DFT results

According to PET-OMat-S+D3(BJ) (machine-learned potential), cubic aluminum phosphide (on the lattice of GaP) has a bulk modulus of 89 GPa. Experiment gives unstrained AlP (F-43m) a bulk modulus of 95 GPa. According to GFN1-xTB (tight binding), InGa5Al2P8 (space group Cm) has a bulk modulus of 71 GPa. At the PW91 level, KCaI3 (potassium calcium iodide) (space group P4/mbm, no. 127) shows a bulk modulus of 16 GPa. According to PET-OMAD-S+D3(BJ) (machine-learned potential), AlGa2As3 (space group P3m1, no. 156) has a bulk modulus of 70 GPa. According to PET-OMat-S (machine-learned potential), NbTaO4 (space group Cmmm, no. 65) has a bulk modulus of 231 GPa. At the PET-OMat-S (machine-learned potential) level, TlInNSb (space group P3m1, no. 156) shows a bulk modulus of 40 GPa. At the Stillinger-Weber (force field) level, Zn2Hg2S3Se (space group Pm, no. 6) shows a bulk modulus of 72 GPa. At the PET-OMAD-S (machine-learned potential) level, Ga3InPSb3 (space group R3m, no. 160) shows a bulk modulus of 52 GPa. At the PBE+D3 level, ZnLi3 (space group Fm-3m, no. 225) shows a bulk modulus of 22 GPa. According to MACE-MPA-0 (machine-learned potential), MoSiC2 (space group R3m, no. 160) has a bulk modulus of 165 GPa. At the PET-OMAD-S (machine-learned potential) level, B2 cobalt aluminide shows a bulk modulus of 180 GPa. As measured, it has a bulk modulus of 162 GPa. At the RPBE level, NbTiCl6 (space group Fm-3m, no. 225) shows a bulk modulus of 49 GPa.